Computed values

Crystal & Space group & Case & Functional & Remark & Result & lab value \\
\hline
ZrTi6C2N5 & Cm & -2% uniaxial strain along [010] & PET-OMat-S (machine-learned potential) & - & volume 10.1 Å³ per atom & - \\
orthorhombic NiPdCo$_{2}$Sn$_{4}$ & Amm2, No. 38 & - & PET-OMat-S (machine-learned potential) & without LO-TO splitting & highest zone-center phonon 219 cm⁻¹ & - \\
GeSi5 & P3m1 & - & DFT-LDA & - & theoretical band gap 0.25 eV & - \\
monoclinic ZnSn$_{2}$MgTe$_{4}$ & P2/m, No. 10 & - & HSE & - & theoretical band gap 0.00 eV & - \\
cubic HfMnF$_{6}$ & Fm$\bar{3}$m, No. 225 & spins parallel & HSE & - & magnetic moment 0.62 μB per atom & - \\
tetragonal NiFe$_{2}$B & I$\bar{4}$, No. 82 & - & r²SCAN & - & volume 9.7 Å³ per atom & - \\
orthorhombic In$_{3}$Zr$_{5}$ & Cmmm, No. 65 & - & GGA-PBEsol & - & elastic Debye temperature 273.2 K & - \\
orthorhombic Pd$_{3}$Ti & Pmmn, No. 59 & - & r²SCAN & - & volume 14.9 Å³ per atom & Pd3Ti (Pm-3m): volume = 13.94 Å³/atom (diffraction) \\
hexagonal PdSrSb & P6$_{3}$/mmc, No. 194 & - & OFR2 & - & volume 26.6 Å³ per atom & - \\
monoclinic CoZrHfSi$_{2}$ & C2/m, No. 12 & - & r²SCAN & - & formation energy -0.88 eV per atom & - \\
triclinic Al$_{2}$Ta$_{2}$O$_{2}$BrCl$_{7}$ & P1, No. 1 & - & r2SCAN+rVV10 & - & volume 22.3 Å³ per atom & - \\
cubic CmO$_{2}$ & Fm$\bar{3}$m, No. 225 & -1.5% biaxial strain in the (111) plane & PBEsol+U & doubtful & density of states within about 0.2 eV of the Fermi level 0.545 states/eV per atom; mean Fermi velocity 2.171 10⁵ m/s; spin polarisation near the Fermi level 100 % & - \\
monoclinic NiSi (nickel monosilicide) & C2, No. 5 & - & SevenNet-l3i5 (machine-learned potential) & doubtful & energy relative to the Pmmn order 138.7 meV/atom & - \\
triclinic C$_{5}$H$_{5}$N$_{3}$Te & P$\bar{1}$, No. 2 & - & rVV10 & - & theoretical band gap 1.02 eV & - \\
alpha-MgCl2 & R-3m & - & rev-vdW-DF2 & - & shear modulus (Hill average) 13.61 GPa; Young's modulus (Hill average) 34.38 GPa; elastic constant C11 73.03 GPa; elastic constant C12 18.59 GPa; elastic constant C13 8.64 GPa & - \\
monoclinic CdLiI$_{3}$ & C2/m, No. 12 & - & vdW-DF3-opt1 & - & hole mass (harmonic mean over directions) 0.754 m_e & - \\
tetragonal PtCr$_{2}$WC & P4/mmm, No. 123 & +1% biaxial strain in the (001) plane & PBEsol+SOC & - & density of states within about 0.4 eV of the Fermi level 0.923 states/eV per atom; largest spin moment on one atom 1.373 μB; largest orbital moment on one atom, in size 0.010 μB & - \\
hexagonal TlBa$_{2}$PCl$_{2}$ & P$\bar{6}$m2, No. 187 & -2.25% uniaxial strain along [1-100] & PBE0@PBE & - & theoretical band gap 1.99 eV & - \\
Mg2Cd3S4Se & Imm2 & - & PET-OMAD-S (machine-learned potential) & - & shear modulus (Hill average) 16.09 GPa; Young's modulus (Hill average) 44.06 GPa; Poisson's ratio (Hill average) 0.369; longitudinal speed of sound in a polycrystal 4.391 km/s; transverse speed of sound in a polycrystal 2.001 km/s; elastic Debye temperature 231.2 K & - \\
Hf2AlO5 & Cmcm & - & HSE & doubtful: it includes the strain energy of another functional's geometry & formation energy -3.27 eV per atom & - \\
chalcopyrite AgAlSe2 & I-42d & +0.5% uniaxial strain along [001] & HSE & - & lattice constant a 5.995 Å; lattice constant c 11.03 Å; density 4.908 g/cm³; mean distance to the nearest neighbour 2.466 Å; shortest distance from Se to its first shell of neighbours 2.398 Å; longest distance from Se to its first shell of neighbours 2.672 Å & unstrained AgAlSe2 (I-42d): a = 5.968 Å; unstrained AgAlSe2 (chalcopyrite, I-42d): density = 5.07 g/cm³ (X-ray) \\
tetragonal PbIn$_{2}$Ni$_{5}$ & I4/mmm, No. 139 & - & r²SCAN & - & formation energy 0.10 eV per atom & - \\
SrPdFeAs2 & F222 & +2.4% uniaxial strain along [001], other dimensions held & GGA-PBEsol & - & mean distance to the nearest neighbour 2.625 Å; shortest distance from Sr to its first shell of neighbours 3.318 Å; longest distance from Sr to its first shell of neighbours 3.535 Å & - \\
orthorhombic Al$_{4}$AgPt$_{2}$Ni & Pmmm, No. 47 & - & r²SCAN & - & density of states within about 0.2 eV of the Fermi level 0.280 states/eV per atom & - \\